Computed values

Formula, Symmetry, Case, Method, Volume [Å³/atom], measured
Ti2Se, "P6_3/mmc, no. 194", -, BEEF-vdW, 18, Ti2Se (Pnnm): volume 16.46 Å³/atom (diffraction)
InAl2, "R-3m, no. 166", -, DFT-PBEsol, 23, -
TiCuAl, "Imma, no. 74", -, DFT-PBEsol, 14, -
TaPt, P4/nmm, +1.5% biaxial strain in the (100) plane, MS-B86bl, 17, -
RuPd2NiGe2, "P-4m2, no. 115", +1% strain applied along the [001] axis, r2SCAN+rVV10, 14, -
Be4CdTe5, "I-4m2, no. 119", -, TPSS, 25, -
Hf2AuC, "R3m, no. 160", -, DFT-r2SCAN, 16, -
Ta2W3Ti2, "R-3m, no. 166", -, BEEF-vdW, 17, -
TaN2F4, "P-1, no. 2", -3% strain applied along the [001] axis, rVV10, 16, -
ordered In0.5Al0.5P0.25As0.75, "P-4m2, no. 115", under biaxial strain of +2% in the (110) plane, r2SCAN+D4, 25, -
Nb3CuAu2Zn6, "Cmmm, no. 65", -, DFT-HSE06, 16, -
RhAsSe, "Pca2_1, no. 29", -, N12, 17, -